Calculated properties

Compound, Symmetry, System, Functional, Remark, Result, experimental value
orthorhombic B2NP, "Amm2, #38", -, HSEsol, -, calculated Eg 0.90 eV, -
zinc-blende GaAs, F-43m, -, DFT (PBEsol), -, lattice constant a 5.664 Å; theoretical density 5.287 g/cc; mean NN distance 2.453 Å; shortest bond length from Ga to its first coordination sphere 2.453 Å; longest Ga–neighbour distance in the first coordination sphere 2.453 Å, "a = 5.653 Å (cubic zinc blende, XRD peak at bulk reference position), density = 5.32 g/cm³ (zincblende, 300 K)"
cubic ZnNaAs, "F-43m, #216", -, DFT (PBEsol), -, heat of formation -0.24 eV per atom, -
hexagonal W2TaN3, "P-6m2, #187", -, PET-MAD-S 1.6 (machine-learned potential), -, softest optical mode frequency at q = 0 (negative if unstable) 75.80 cm⁻¹, -
TiNbMoRu, F-43m, -, DFT (PBEsol), without LO-TO splitting, maximum zone-center phonon frequency (no LO-TO splitting) 267 cm⁻¹, -
orthorhombic Sn3SiO8, "Immm, #71", -, DFT (PBEsol), -, average distance from Si to its 6 nearest neighbors 1.844 Å, -
rock-salt magnesium selenide, "Fm-3m, #225", pressurized to 1.5 GPa, GW (G0W0 from LDA), -, calculated Eg 2.77 eV, "MgSe (zinc blende, F-43m) at ambient pressure: band gap = 4.05 eV (300 K)"
WPtGe2, Fm-3m, -, DFT (r2SCAN), -, intrinsic resistivity at 300 K 14.7 μΩ-cm, -